When HfGeTe4 (space group Cmc21) is calculated with r2SCAN+rVV10, the vdW-corrected r2SCAN phonon thermal conductivity κ_ph in the direction of best heat conduction at 300 K is 6.4 W/m-K.
When PtGa2V2Te7 (space group P3m1, no. 156) (temperature: 300) is calculated with r2SCAN+D4 (remark: without scattering by spins), the vdW-corrected r2SCAN phonon thermal conductivity κ_ph in the direction of best heat conduction at 300 K is 15.3 W/m-K, the direction-averaged phonon thermal conductivity of the isotopically pure crystal at 300 K from the Boltzmann transport equation with r2SCAN is 10.97 W/m-K, the κ_L along a at 300 K (BTE, r2SCAN) is 15.33 W/m-K, the κ_ph(300 K) parallel to b from the Peierls–Boltzmann equation at the r²SCAN level is 15.33 W/m-K and the κ_L along c at 300 K (r2SCAN-BTE) is 0.87 W/m-K.
When TaOBr2 (space group C2/m, no. 12) (temperature: 300) is calculated with r2SCAN+rVV10, the vdW-corrected r2SCAN phonon thermal conductivity κ_ph in the direction of best heat conduction at 300 K is 14.4 W/m-K, the direction-averaged phonon thermal conductivity of the isotopically pure crystal at 300 K from the Boltzmann transport equation with r2SCAN is 9.40 W/m-K, the Γ_4ph/Γ_total of heat-carrying phonons at 300 K (r2SCAN, BTE) is 11.0 %, the mean free path above which phonons carry half of the heat at 300 K (Boltzmann transport, r²SCAN) is 27.9 nm, the κ_L along a at 300 K (BTE, r2SCAN) is 1.69 W/m-K and the κ_ph(300 K) parallel to b from the Peierls–Boltzmann equation at the r²SCAN level is 14.45 W/m-K.
We ran r2SCAN+rVV10 on Al2SbTe (space group P-3m1, no. 164) (temperature: 300) and found that its vdW-corrected r2SCAN phonon thermal conductivity κ_ph in the direction of best heat conduction at 300 K is 20.4 W/m-K, its direction-averaged phonon thermal conductivity of the isotopically pure crystal at 300 K from the Boltzmann transport equation with r2SCAN is 15.16 W/m-K, its Γ_4ph/Γ_total of heat-carrying phonons at 300 K (r2SCAN, BTE) is 12.0 %, its mean free path above which phonons carry half of the heat at 300 K (Boltzmann transport, r²SCAN) is 112.2 nm, its κ_L along a at 300 K (BTE, r2SCAN) is 20.45 W/m-K and its κ_ph(300 K) parallel to b from the Peierls–Boltzmann equation at the r²SCAN level is 20.45 W/m-K.
We ran r2SCAN+rVV10 on rhombohedral bismuth triiodide (temperature: 300) and found that its vdW-corrected r2SCAN phonon thermal conductivity κ_ph in the direction of best heat conduction at 300 K is 0.60 W/m-K, its direction-averaged phonon thermal conductivity of the isotopically pure crystal at 300 K from the Boltzmann transport equation with r2SCAN is 0.51 W/m-K, its Γ_4ph/Γ_total of heat-carrying phonons at 300 K (r2SCAN, BTE) is 14.0 %, its mean free path above which phonons carry half of the heat at 300 K (Boltzmann transport, r²SCAN) is 11.4 nm, its κ_L along a at 300 K (BTE, r2SCAN) is 0.61 W/m-K and its κ_ph(300 K) parallel to b from the Peierls–Boltzmann equation at the r²SCAN level is 0.61 W/m-K.
We ran r2SCAN+rVV10 on ReTcSe2S2 (space group P-1, no. 2) (temperature: 300) and found that its vdW-corrected r2SCAN phonon thermal conductivity κ_ph in the direction of best heat conduction at 300 K is 41.4 W/m-K, its direction-averaged phonon thermal conductivity of the isotopically pure crystal at 300 K from the Boltzmann transport equation with r2SCAN is 26.14 W/m-K, its Γ_4ph/Γ_total of heat-carrying phonons at 300 K (r2SCAN, BTE) is 2.0 %, its mean free path above which phonons carry half of the heat at 300 K (Boltzmann transport, r²SCAN) is 125.3 nm, its κ_L along a at 300 K (BTE, r2SCAN) is 40.19 W/m-K and its κ_ph(300 K) parallel to b from the Peierls–Boltzmann equation at the r²SCAN level is 34.05 W/m-K.
When GaSi2Se (space group P-3m1, no. 164) (temperature: 300) is calculated with r2SCAN+rVV10, the vdW-corrected r2SCAN phonon thermal conductivity κ_ph in the direction of best heat conduction at 300 K is 31.1 W/m-K, the direction-averaged phonon thermal conductivity of the isotopically pure crystal at 300 K from the Boltzmann transport equation with r2SCAN is 22.73 W/m-K, the Γ_4ph/Γ_total of heat-carrying phonons at 300 K (r2SCAN, BTE) is 6.8 %, the mean free path above which phonons carry half of the heat at 300 K (Boltzmann transport, r²SCAN) is 92.6 nm, the κ_L along a at 300 K (BTE, r2SCAN) is 31.10 W/m-K and the κ_ph(300 K) parallel to b from the Peierls–Boltzmann equation at the r²SCAN level is 31.10 W/m-K.
In the lab, SbSiTe3 (R-3) shows a thermal conductivity of 1 W/(m K) (polycrystal, 310 K, less the electrons' part). When SbSiTe3 (space group R-3, no. 148) (temperature: 300) is calculated with r2SCAN+rVV10, the vdW-corrected r2SCAN phonon thermal conductivity κ_ph in the direction of best heat conduction at 300 K is 2.8 W/m-K, the direction-averaged phonon thermal conductivity of the isotopically pure crystal at 300 K from the Boltzmann transport equation with r2SCAN is 2.16 W/m-K, the Γ_4ph/Γ_total of heat-carrying phonons at 300 K (r2SCAN, BTE) is 7.0 %, the mean free path above which phonons carry half of the heat at 300 K (Boltzmann transport, r²SCAN) is 38.4 nm, the κ_L along a at 300 K (BTE, r2SCAN) is 2.77 W/m-K and the κ_ph(300 K) parallel to b from the Peierls–Boltzmann equation at the r²SCAN level is 2.77 W/m-K.